Calculated properties

ordered In0.5Ga0.5N (R-3m, rhombohedral) ((10-10) biaxial strain, ε = -0.8%) was studied in LAK, where its atomic volume equals 11.2 Å3/atom.
Al3In4As2Sb5 (R3m, rhombohedral) (ε_[0001] = +3%, uniaxial) was studied in BEEF-vdW, where its atomic volume equals 32.9 Å3/atom.
Within PET-OMat-S+D3(BJ) (machine-learned potential), hexagonal BaBr2 (P-62m, hexagonal) (ε_[1-100] = +1.5%, uniaxial) is found to have an atomic volume of 34.0 Å3/atom. In experiments on unstrained BaBr2 (Pnma), the volume is 33.90 Å³/atom (diffraction).
Within DFT-PBEsol, CdSiN2 (I-42d, tetragonal) is found to have an atomic volume of 11.8 Å3/atom.
Within HSE06+D3(BJ), ordered HfS1.25Te0.75 (Pm, monoclinic) (ε_[100] = +0.8%, uniaxial) is found to have an atomic volume of 24.4 Å3/atom.
Within PET-MAD-S 1.6 (machine-learned potential), Mg4NaAs3 (R-3m, rhombohedral) is found to have an atomic volume of 23.0 Å3/atom.
Sr2GaO4 (I4/mmm) was studied in DFT-PBEsol, where its atomic volume equals 13.4 Å3/atom.
Within r2SCAN+D3(BJ), ZrHf2S4Te2 (P3m1, trigonal) is found to have an atomic volume of 25.1 Å3/atom.
Within vdW-DF3-opt2, BaSi2 (P4332) (+0.5% uniaxial strain along [001]) is found to have an atomic volume of 25.4 Å3/atom. Experiment gives unstrained BaSi2 (P-3m1) a volume of 25.20 Å³/atom (diffraction).
Within DFT-r2SCAN, Ga2PtRh3 (P2/m, monoclinic) ((001) biaxial strain, ε = +2%) is found to have an atomic volume of 14.3 Å3/atom.
SnPbSSe (P2/m, monoclinic) (ε_[100] = -0.5%, uniaxial) was studied in DFT-r2SCAN, where its atomic volume equals 27.0 Å3/atom.
Ga2AuZr (P4/mmm, tetragonal) was studied in DFT-HSE06, where its atomic volume equals 17.5 Å3/atom.